First-principles data

compound & symmetry & case & functional & result & lab value \\
\hline
CaCu5-type Cu$_5$Y & - & - & PBE & volume 15 Å³ per atom & volume 14.81 Å³/atom (diffraction) \\
elpasolite ScNaK$_{2}$F$_{6}$ & - & - & r2SCAN+rVV10 & formation energy -3.6 eV per atom & - \\
HKO$_2$V$_2$ & P$\bar{3}$m1 & - & r2SCAN & density 4.87 g/cm³; energy above competing phases 103 meV/atom; cohesive energy 4.57 eV/atom; states at Fermi level 0.21 per eV per atom & - \\
I$_2$O$_5$ & Fdd2 & - & HSE06 & computed least direct gap 4.85 eV & - \\
intermetallic GdMgSn & I4/mmm & - & r2SCAN & volume 26 Å³ per atom & - \\
magnesium gold phosphide Mg$_2$AuP$_2$ & R$\bar{3}$m & - & r2SCAN & computed band gap 0.0 eV & - \\
CsAcMo2O8 & P-3m1 & - & HSE06 & computed least direct gap 5.99 eV; density 3.87 g/cm³ & - \\
intermetallic YPt$_2$In & R$\bar{3}$m & no spin & r2SCAN & bulk modulus 101 GPa & - \\